Simulation summary

PBE+D3(BJ) predicts that BiTaS2Se2 [P3m1] has a unit-cell parameter a of 3.488 Å, a lattice parameter c of 12.74 Å, a theoretical density of 7.572 g/cm3 and a mean NN distance of 2.661 Å.
PBE0 gives GaB2N2P [P3m1] a theoretical smallest valence-to-conduction band gap at the same k-point of 2.953 eV.
DFT-HSE06 predicts that rock-salt LiCl [Fm-3m] (uniaxially strained by +2% along [111]) has a theoretical smallest valence-to-conduction band gap at the same k-point of 7.508 eV. Experiment gives unstrained LiCl (Fm-3m) a band gap of 9.5 eV (approximate, exciton absorption not clearly separated, optical absorption).
DFT-HSE06 predicts that an isolated sheet of Ge2SbAlS5 (under an in-plane biaxial strain of +0.8%) (remark: doubtful) has an electron affinity (EA) of 4.1 eV.
DFT-PBEsol gives LiNbO3-type LiTaO3 (biaxially strained by -1.2% in the (0001) plane) a volume of 10 Å3/atom. Experimentally, unstrained LiTaO3 (R3c) has a volume of 10.57 Å³/atom (293 K, diffraction).
MS2 gives SiGe [R-3m] (remark: without LO-TO splitting) a top zone-centre optical mode of 505 1/cm. Experiment gives Si0.5Ge0.5 (diamond-type random alloy, Fd-3m) a highest zone-centre phonon of 490 cm⁻¹ (film, 300 K, Raman scattering).
DFT-PBE gives Ta5V5N12 (tantalum vanadium nitride) [P321] a theoretical band gap Eg of 0.0 eV.
revPBE gives LuGaAl2O6 (lutetium gallium aluminum oxide) [R3] an average electron effective mass of 0.35 m_0.
DFT (LDA) gives CaZnO2 (calcium zinc oxide) [R-3m] an average electron effective mass of 0.32 m_0.
DFT-PBE predicts that SnGe4Te5 [Cm] (biaxially strained by -1.2% in the (001) plane) has a volume of 29 Å3/atom.
PBEsol0 gives YScAl2N4 (yttrium scandium aluminum nitride) [P2/m] a theoretical smallest valence-to-conduction band gap at the same k-point of 2.378 eV.
DFT-PBE gives intermetallic Eu2GaAl3 [R-3m] (biaxially strained by -0.75% in the (0001) plane) (remark: doubtful) an average DOS within approximately ±0.2 eV of the Fermi level of 1.109 states/eV per atom and a spin polarisation near the Fermi level of 62.28 %.
WC predicts that ZrSnO4 (zirconium tin oxide) [Cmmm] has an average electron effective mass of 0.36 m_0.
DFT-r2SCAN gives Cd2HgSeTe2 [I-4m2] a theoretical smallest valence-to-conduction band gap at the same k-point of 0.419 eV.
DFT-PBEsol predicts that SnSiC2 [P3m1] (remark: without LO-TO splitting) has a top zone-centre optical mode of 841 1/cm.
rev-vdW-DF2 gives WMo2S4Se2 [P3m1] (uniaxially strained by +0.75% along [1-100]) an average electron effective mass of 0.65 m_0.
CHGNet 0.3.0+D3(BJ) (machine-learned potential) predicts that 24R-ZnS (uniaxially strained by +1% along [0001]) has an E_strain of 0.607 meV/atom and an axial stress under uniaxial loading (tensile positive) of 0.920 GPa.
DFT-PBE gives Pb2HfZrO6 [P4/mmm] (remark: doubtful) an average electron effective mass of 0.27 m_0.
PET-OMat-S (machine-learned potential) predicts that Ga3AlO6 (gallium aluminum oxide) [R3] (biaxially strained by -1% in the (0001) plane) has an E_strain of 2.835 meV/atom and a mean in-plane normal stress in the tension-positive convention of -4.668 GPa.
DFT-PBEsol predicts that Ga3AlAs4 (gallium aluminum arsenide) [Amm2] (+2.25% [100]/[010] shear strain) has a lowest zone-center optical phonon frequency (negative if imaginary) of 56.13 1/cm.
revPBE predicts that TlAlAs2 (thallium aluminum arsenide) [P4/mmm] (under 3 GPa) has a volume of 22 Å3/atom.
PBE+D3(BJ) predicts that FeTaP2I2 [P-6m2] (-0.8% biaxial strain in the (0001) plane) has an average DOS within approximately ±0.2 eV of the Fermi level of 0.574 states/eV per atom, a spin polarisation near the Fermi level of -28.76 %, a maximum site-projected spin moment of 1.259 μB and a mean in-plane normal stress in the tension-positive convention of -1.358 GPa.
DFT-PBEsol predicts that B4N3P [P-43m] (remark: without LO-TO splitting) has a top zone-centre optical mode of 1161 1/cm.
PET-OMAD-S+D3(BJ) (machine-learned potential) gives Cu2In2S3Se [C2] (+1% uniaxial strain along [010], other dimensions held) (remark: without LO-TO splitting) a top zone-centre optical mode of 318 1/cm.